DFT (PBEsol) predicts that TaNbW2Co8 (No. 156) (-1.5% [1-100] uniaxial strain) has a calculated band gap of 0.00 eV.
sX-LDA gives Cu2B2S3Se (No. 7) a calculated band gap of 2.49 eV.
PET-OMat-S (machine-learned potential) gives RhGa2 (No. 225) (remark: without LO-TO splitting) a highest zone-center phonon frequency of 172 cm⁻¹.
SCAN+rVV10 predicts that CO2 (P42/mnm) (at 0.5 GPa) has a volume of 12.5 Å³ per atom. Experimentally, CO2 (Pa-3) at ambient pressure has a volume of 14.82 Å³/atom (150 K, diffraction).
vdW-DF2 predicts that Cs2LiVI6 (P-3m1) (+3% uniaxial strain along [0001]) has a volume of 42.8 Å³ per atom.
r2SCAN meta-GGA gives Ba3Sr5Mg (No. 44) (biaxially strained by -0.75% in the (010) plane) a longest distance from Mg to its first shell of neighbours of 3.933 Å and a strain normal to the (010) plane of 0.756 %.
r2SCAN meta-GGA gives Rb3NaAg2Bi2 (No. 6) a lowest optical phonon at the zone centre (negative if imaginary) of 39.91 cm⁻¹.
r2SCAN meta-GGA predicts that In6GaN7 (No. 146) has a volume of 15.0 Å³ per atom.